According to DFT-PBEsol, B$_4$MnW (Immm, No. 71) has a volume per atom of 8.2 Å³ per atom. According to DFT (r2SCAN), Rh$_9$Ta$_2$Zr (P$\bar{3}$m1, No. 164) (+1% uniaxial deformation along [11$\bar{2}$0]) has a volume per atom of 14.7 Å³ per atom. According to MACE-MPA-0 (machine-learned potential), TiGaB (P-6m2) (-0.5% biaxial strain in the (0001) plane) has a volume per atom of 12.2 Å³ per atom. According to DFT-PBEsol, Ba$_2$S$_4$Sn (P2$_1$/m, No. 11) has a volume per atom of 28.6 Å³ per atom. In experiments on Ba2S4Sn (Pna21), the volume is 29.54 Å³/atom (diffraction). At the PET-MAD-S 1.6 (machine-learned potential) level, SrWF6 (P312) shows a volume per atom of 16.9 Å³ per atom. At the r2SCAN-L level, CsCl-type CoFe (+1.2% equibiaxial strain in (110)) shows a volume per atom of 11.5 Å³ per atom. Measurements on unstrained CoFe (Pm-3m) find a volume of 11.66 Å³/atom (diffraction). At the DFT (LDA) level, As$_5$Ga$_2$In$_3$ (R3m, No. 160) (-1.5% equibiaxial strain in (0001)) shows a volume per atom of 24.9 Å³ per atom. According to optPBE-vdW, chalcopyrite-type Sb$_2$SnZn (+2.4% equibiaxial strain in (001)) has a volume per atom of 34.0 Å³ per atom. At the DFT (r2SCAN) level, Ti7Au (P4/mmm) shows a volume per atom of 17.1 Å³ per atom. According to BLYP, S$_8$Sn$_3$Ti (R$\bar{3}$m, No. 166) has a volume per atom of 26.0 Å³ per atom. According to BLYP, AgCu (P6$_3$/mmc, No. 194) has a volume per atom of 18.5 Å³ per atom. At the DFT (r2SCAN) level, In$_6$MgZr (P4/mmm, No. 123) shows a volume per atom of 23.0 Å³ per atom. According to HISS, Hf$_2$Se (P6$_3$/mmc, No. 194) has a volume per atom of 20.7 Å³ per atom. At the DFT (r2SCAN) level, AlW$_3$Zr$_2$ (R$\bar{3}$m, No. 166) shows a volume per atom of 18.1 Å³ per atom. At the DFT (LDA) level, Sr4H5F3 (P-43m) shows a volume per atom of 15.4 Å³ per atom. According to DFT (LDA), As$_2$CaCoRu (I$\bar{4}$m2, No. 119) has a volume per atom of 16.4 Å³ per atom.